Simulation summary

compound & symmetry & theory & remark & result & measured \\
\hline
InAu$_4$Sr & F-43m, #216 & DFT (PBEsol) & - & mean density of states in a window of roughly ±0.2 eV centred on E$_F$ 0.575 states/eV per atom; isotropic shear modulus μ (Hill approximation) 21.30 GPa; Young's modulus E in the Hill approximation 59.64 GPa; elastic constant C$_{11}$ 118.3 GPa; elastic constant C$_{12}$ 90.07 GPa; elastic constant C$_{44}$ 28.09 GPa & - \\
MgTi$_2$ & C2/m, #12 & WC & - & theoretical bandgap 0.00 eV & - \\
SnAuIn & I4/mmm, #139 & MACE-MPA-0 (machine-learned potential) & without LO-TO splitting & maximum zone-center phonon frequency (no LO-TO splitting) 138 cm⁻¹ & - \\
Bi$_2$AgLa & P4/nmm, #129 & r2SCAN meta-GGA & - & mean density of states in a window of roughly ±0.2 eV centred on E$_F$ 0.297 states/eV per atom & - \\
Nb$_2$Ti$_2$C$_3$ & I4/mmm, #139 & r2SCAN meta-GGA & - & D$_{calc}$ 6.167 g/cm³; mean distance to the closest neighbouring atom 2.145 Å; lattice parameter a 4.404 Å; unit-cell edge length c 8.819 Å; average of the 5 shortest interatomic distances from the Nb site 2.178 Å & - \\
RhRuFeGe & F-43m, #216 & PBEsol+SOC & - & mean density of states in a window of roughly ±0.2 eV centred on E$_F$ 0.805 states/eV per atom; largest on-site spin moment 3.000 Bohr magnetons; largest orbital moment magnitude on any atom 0.080 Bohr magnetons & - \\
In$_2$Si$_2$O$_7$ & P2$_1$/c, #14 & DFT (PBEsol) & - & mean atomic volume 11.9 Å³/atom & In2Si2O7 (C2/m): volume = 11.89 Å³/atom (300 K, diffraction) \\
ordered Hf$_{0.5}$Zr$_{0.5}$O$_2$ & P2/c, #13 & PET-OMAD-S (machine-learned potential) & - & mean atomic volume 14.0 Å³/atom & - \\